DFT results

* tetragonal intermetallic V2CoPd (No. 123), point defect Cd_Pd, 1/8 substitution: HSE06 energy of substitution 1.25 eV
* HfCrFeAl (F-43m), (110) surface, 4.3 Å film: PBEsol average nearest-neighbor distance ⟨dNN⟩ 2.452 angstrom, slab thickness d between the centres of the outermost atoms 2.539 angstrom, shortest nearest-neighbor distance 2.378 angstrom
* orthorhombic cesium copper silver oxide (Cs2CuAgO2) (No. 69): MACE-MPA-0 (machine-learned potential) bulk elastic modulus 23 GPa
* tetragonal intermetallic RuSn2 (No. 140): r2SCAN+SOC DOS near EF (about ±0.4 eV) 0.617 states/eV per atom
* orthorhombic intermetallic Ca3Zn2Cd2 (No. 71): LDA DOS near EF (about ±0.4 eV) 0.676 states/eV per atom
* epsilon-Ni3N: r2SCAN DOS near EF (about ±0.4 eV) 0.657 states/eV per atom
* TlSe-type TlS, (1 0 0) facet, 11.5 Å thick film: r2SCAN+rVV10 (remark: doubtful: it includes the strain energy of another functional's geometry) surface formation energy 0.34 J/m2
* triclinic Bi2Te2S (No. 2), neutral point defect Te_Bi (6-fold site), simulation box of 30 atoms: r2SCAN0 calculated width of the largest electronic gap close to EF 0.580 eV, calculated gap between the highest occupied and lowest unoccupied levels 0.000 eV [observed: undoped Bi2Te2S (R-3m): band gap 0.22 eV (polycrystal, from the Seebeck coefficient against temperature)]
* orthorhombic copper tantalum oxide (CuTa2O6) (No. 71), point defect Li_Cu (site 2 of 2), 1/4 substitution: LC-ωPBE (remark: doubtful) calculated width of the largest electronic gap close to EF 6.611 eV [observed: undoped CuTa2O6 (phase not stated): band gap 2.4 eV (approximate)]
* tetragonal barium manganese germanide (BaMn2Ge2) (No. 139), (1 0 0) facet, 4.0 Å thick film: PBEsol average nearest-neighbor distance ⟨dNN⟩ 2.555 angstrom, slab thickness d between the centres of the outermost atoms 2.265 angstrom, shortest nearest-neighbor distance 2.384 angstrom
* cubic intermetallic UNi2In (No. 225), point defect Hf_U, 1/8 substitution: r2SCAN-L DOS near EF (about ±0.4 eV) 1.461 states/eV per atom
* monoclinic Sb2AsS2 (No. 12), atomically thin sheet, thickness of 3 layers: r2SCAN+D3(BJ) energy of cleavage 0.56 J/m2
* tetragonal intermetallic Sc3RuPd2 (No. 123), neutral point defect Sc_Ru, simulation box of 24 atoms: r2SCAN DOS near EF (about ±0.4 eV) 0.625 states/eV per atom
* tetragonal intermetallic Pt3Al (No. 140), point defect Pb_Al, 1/8 substitution: HSE03 DOS near EF (about ±0.4 eV) 0.444 states/eV per atom
* tetragonal intermetallic W2RuNi (No. 139), (1 0 0) facet, 7.6 Å thick film: r2SCAN DOS near EF (about ±0.2 eV) 0.777 states/eV per atom
* MgZrZn2 (P4/mmm), (110) surface, 10.9 Å film: r2SCAN DOS near EF (about ±0.2 eV) 0.660 states/eV per atom
* Sc4PAsBiSb (Imma): PBEsol DOS near EF (about ±0.4 eV) 0.260 states/eV per atom, mixing energy relative to Sc4PAsBi2 and Sc4PAsSb2 in the Imma structure -11.34 meV atom⁻¹
* Ra2MgSb2 (Ibam), Cs substituting for Ra, 1 in 12: r2SCAN length of lattice vector a 7.661 angstrom, length of lattice vector b 14.83 angstrom, c lattice constant 7.188 angstrom, average distance from the dopant site to its 8 nearest neighbors 3.851 angstrom, change in average atomic volume 0.633 %
* trigonal Sb2Se (No. 164), neutral point defect Sb_Se (6-fold site), simulation box of 36 atoms: optB88-vdW calculated gap between the highest occupied and lowest unoccupied levels 0.000 eV
* rhombohedral YMo3WCu3O12 (No. 148): HSE03 (remark: doubtful: it includes the strain energy of another functional's geometry) mixing energy relative to YW4Cu3O12 and YMo4Cu3O12 in the Im-3 structure -11.88 meV atom⁻¹
* ScCu3Ga2 (P63/mmc), Mn substituting for Sc, 1 in 6: r2SCAN length of lattice vector a 4.133 angstrom, c lattice constant 11.59 angstrom, average distance from the dopant site to its 14 nearest neighbors 2.852 angstrom, change in average atomic volume -0.861 %
* monoclinic magnesium zirconium niobium oxide (MgZrNb2O8) (No. 5), neutral point defect Mg_Nb (site 1 of 2), simulation box of 24 atoms: r2SCAN+rVV10 total spin moment ms of the cell 3 μ_B, highest spin magnetic moment among all atomic sites 0.707 μ_B
* tetragonal intermetallic TiNi2Cu (No. 123), (1 1 0) facet, 10.7 Å thick film: r2SCAN surface formation energy 1.85 J/m2
* Pt7Cu5 (Pmm2), neutral Pt vacancy (site 5 of 5), 36-atom cell, Cu-rich: LDA (remark: doubtful: it includes the strain energy of another functional's geometry) formation energy E_f 2.02 eV
* trigonal cesium potassium sodium telluride (CsKNa2Te2) (No. 164), (10-10) facet, 13.9 Å thick film: PBEsol calculated energy gap 1.31 eV
* tetragonal intermetallic BaCoGa6 (No. 123), point defect Zn_Ga (next to 5 Ga), x_Zn = 16.7%: HSE06 DOS near EF (about ±0.4 eV) 0.395 states/eV per atom
* ScTi5Zn7 (R3m): PBEsol total magnetic moment per atom 0.27 Bohr magnetons per atom
* orthorhombic tin zinc oxide (Sn3ZnO4) (No. 38), atomically thin sheet, thickness of 2 layers: r2SCAN (remark: doubtful) EA 2.78 eV
* trigonal Ga8N5P3 (No. 156), point defect C_N (site 1 of 5), 1/15 substitution: r2SCAN+D4 energy of substitution 1.80 eV
* monoclinic lanthanum nickel copper germanide (La2NiCuGe4) (No. 5), point defect Si_Ge (site 2 of 4), 1/16 substitution: r2SCAN+rVV10+SOC (remark: doubtful: it includes the strain energy of another functional's geometry) energy of substitution 0.09 eV
* tetragonal niobium palladium silicide (Nb2PdSi2) (No. 127), (1 0 1) facet, 12.7 Å thick film: rev-vdW-DF2 (remark: doubtful: it includes the strain energy of another functional's geometry) surface formation energy 2.49 J/m2
* KRuTeO6 (P312): r2SCAN+D3(BJ) (remark: not the ground state) highest spin magnetic moment among all atomic sites 1.738 μ_B